BaCo3(P2O7)2 (P21/c): calculated and measured properties

Volume
- calculated, r2SCAN+U: 12.09 Å³/atom
- expt.: 11.99 Å³/atom (293 K, diffraction)